When a sheet of 3R-molybdenum disulfide (1 layer) is calculated with r2SCAN+D3(BJ)-ATM, the electron affinity is 4.38 eV. In experiments on MoS2 (P63/mmc), the electron affinity is 4 eV.
We ran rev-vdW-DF2 on a sheet of Sb2 Se1 Te2 [R3m] (1 layer) and found that its theoretical E_g is 0.81 eV. As measured, bulk Sb2 Se1 Te2 (alloy, R-3m) has a band gap of 0.38 eV (4.2 K, infrared transmission).
When a sheet of LiSbO2 [P4mm] (1 layer) is calculated with rev-vdW-DF2, the energy of cleavage is 0.19 J m⁻².
When a sheet of S2 Se2 Sn1 Ti1 [Pm] (1 layer) is calculated with LDA (remark: doubtful), the electron work function is 6.15 eV.
We ran rVV10 on Ge1 S4 Sb1 Sc1 Se1 Sn1 [P3m1] and found that its volume is 23.8 Å3/atom.
We ran PBEsol on a (100)-oriented La1 Pd2 Sb2 surface [P4/nmm] (9.3 Å film) and found that its electron work function is 4.15 eV.
When a (0001)-oriented surface of germanium (Ge) [P63/mmc] (5.0 Å film) is calculated with PBEsol, the electron work function is 4.25 eV. Experiment gives Ge (Fd-3m) a work function of 4.85 eV (old data, photoelectric threshold).
When a (100)-oriented Al4 Sr1 surface [I4/mmm] (13.2 Å film) is calculated with PBEsol, the density of states N(E) averaged over approximately E_F ± 0.2 eV is 0.301 states/eV per atom.